DFT results

Calculations on cadmium metastannate [C2/m, no. 12] with PBE yield a GH of 19.92 GPa, an aggregate Young's modulus Y (VRH) of 54.12 GPa, a Poisson's ratio (Voigt–Reuss–Hill average) of 0.358, a polycrystalline P-wave velocity of 3.751 km s⁻¹ and a speed of sound (shear waves, polycrystal) of 1.763 km s⁻¹. When CdSnO3 (perovskite structure, Pnma) is measured, the longitudinal speed of sound is 6.33 km/s (polycrystal) and the transverse speed of sound is 3.38 km/s (polycrystal).
Calculations on rhombohedral tungsten disulphide with PBE+D3(BJ) yield a harmonic mean of the directional hole effective masses of 0.623 m_e. As measured, WS2 (single layer, P63/mmc) has a hole mass of 0.39 m_e (monolayer, film, 300 K, parabolic fit of ARPES bands).
With PW91, we obtain for substitutional cobalt on the silver site (CoAg) in AgIn3 [P6_3/mmc, no. 194] (1 of 6 replaced) a density of states within about 0.4 eV of the Fermi energy of 0.470 states/eV per atom.
With PBE+D3(BJ), we obtain for a neutral missing gallium atom (VGa) in ZB gallium(III) arsenide (As-rich limit, 54-atom supercell) (remark: doubtful: it includes the strain energy of another functional's geometry) a defect formation energy of 2.43 eV.
With PBEsol, we obtain for a neutral Pb vacancy (next to 6 Te) in Pb3MgSe2Te2 [R-3m] (32-atom cell, from the pure elements) a defect formation energy of 1.77 eV.
Calculations on a sheet of CdTeMoO6 [P-421m] (2 layers) with HSE06@PBE yield an electron affinity of 4.33 eV.
With PBE, we obtain for body-centered cubic vanadium a volume of 13.5 Å^3/atom. In experiments on it, the volume is 13.88 Å³/atom (diffraction).
Calculations on CoCu(11-20) [P-6m2, no. 187] (6.2 Å thick layer) with vdW-DF-cx yield a vacuum work function of 4.41 eV.
Calculations on Al4HfZrO10 [Amm2, no. 38] with MACE-MPA-0 (machine-learned potential) yield a GH of 68.65 GPa, an aggregate Young's modulus Y (VRH) of 180.1 GPa, a max. Γ phonon freq. (computed cell) of 821.2 1/cm, a Poisson's ratio (Voigt–Reuss–Hill average) of 0.312, a polycrystalline P-wave velocity of 7.165 km s⁻¹ and a speed of sound (shear waves, polycrystal) of 3.745 km s⁻¹.
Calculations on a two-dimensional structure of Na2ReI6 [R-3, no. 148] (1-layer slab) with PBE0@PBE yield an electron affinity of 4.11 eV.
With vdW-DF-C09, we obtain for substitutional sulfur on the bromine site (SBr) in MnNbBr6 [P-31m, no. 162] (doped with 5.56% sulfur) a density of states within about 0.4 eV of the Fermi energy of 0.312 states/eV per atom, a spin polarisation of the electronic states near the Fermi level of 9.07 %, a net spin magnetic moment per cell of 12.81 μB and a maximum local spin moment of 4.128 μB.
With PBE, we obtain for the (11-20) surface of TaSiC2 [P63mc] (8.0 Å film) an average nearest-neighbor distance ⟨dNN⟩ of 1.913 Å, a slab thickness between the outermost nuclei of 6.631 Å and a shortest interatomic distance of 1.814 Å.
With PBE+D3(BJ), we obtain for SnPtS4 [P2/m] a volume of 20.0 Å^3/atom.
Calculations on rock-salt calcium selenide(001) [Fm-3m, no. 225] (5.9 Å thick layer) with r²SCAN yield a surface formation energy of 0.43 J/m2.
Calculations on a two-dimensional structure of alpha-stannous oxide (2 ML) with LDA yield an electron affinity of 3.76 eV. When SnO (P4/nmm) is measured, the electron affinity is 3.8 eV (printed film about 4 nm thick, UPS).
With PBE, we obtain for ordered AlAs0.5Sb0.5(11-20) [P3m1, no. 156] (4.2 Å thick layer) an ionization potential of 5.55 eV.
With PBEsol, we obtain for indium [R-3m, no. 166] a density of states within about 0.4 eV of the Fermi energy of 0.422 states/eV per atom.
Calculations on SnSi2(110) [Imma, no. 74] (H-terminated 5.8 Å slab) with rev-vdW-DF2 yield an electron affinity of 2.96 eV.
With SevenNet-0 (machine-learned potential), we obtain for Ti2N2O [Cmc2_1, no. 36] (remark: without LO-TO splitting) a highest Γ-point phonon frequency of 726 1/cm.
With PBE, we obtain for wurtzite ZnO [P63mc] a unit cell dimension a of 3.280 Å and a cell length c of 5.294 Å. When it is measured, a = 3.25, c = 5.213 Å (wurtzite, 298 K).
With HSE06@PBE, we obtain for ordered Ga0.5Al0.5N(11-20) [P3m1, no. 156] (9.4 Å thick layer) a computed E_gap of 3.61 eV.
Calculations on a two-dimensional structure of Mo3Nb2VS12 with r²SCAN yield a vacuum work function of 6.17 eV.
Calculations on beta-bismuth fluoride with PBE+D3 yield a computed E_gap of 5.01 eV.
Calculations on Hg4ZnSeTe4(11-20) [R3m, no. 160] (9.0 Å thick layer) with r²SCAN yield an electron affinity of 4.18 eV.
With PBE, we obtain for Bi substituting for Ge in In2Ge2O7 [Fd-3m] (1 in 8) (remark: doubtful: the moment doesn't fit the electron count, so bands are partly filled on this k-mesh) a computed largest spacing between adjacent energy levels near the Fermi level of 0.310 eV and a computed ε(lowest unoccupied) − ε(highest occupied) of 0.000 eV. In the lab, undoped In2Ge2O7 (C2/m) shows a band gap of 4.43 eV.
With HSEsol, we obtain for a (11-20) film of Ga2AsSb (about 8 Å thick ({110} on the underlying cubic axes), with N for the outermost As) a computed E_gap of 0.65 eV.
Calculations on a sheet of Ti2PbBiO6 [R3] (2 layers) with rVV10 yield a cleavage energy Ecl of 0.40 J/m2.
With LDA, we obtain for ordered AlP0.5As0.5(11-20) [R3m, no. 160] (6.0 Å thick layer) an ionization potential of 5.51 eV.
Calculations on a (001) film of AgCl (about 11 Å thick, with Li for the outermost Ag) with PBE0@PBE yield an electron affinity of 2.55 eV.
Calculations on InGa2P2As(010) [Imm2, no. 44] (4.0 Å thick layer) with PET-MAD-S 1.6 (machine-learned potential) yield a surface formation energy of 0.59 J/m2.
With r²SCAN, we obtain for PtNiSi2(010) [Pmc2_1, no. 26] (11.6 Å thick layer) a surface formation energy of 2.19 J/m2.
With PBEsol, we obtain for the (100) face of low cristobalite (silicon dioxide) (7.6 Å thick layer) a computed smallest valence-to-conduction band gap at the same k-point of 5.624 eV. When bulk SiO2 (P42/mnm) is measured, the optical gap is 8.75 eV (single crystal, 290 K, optical absorption threshold).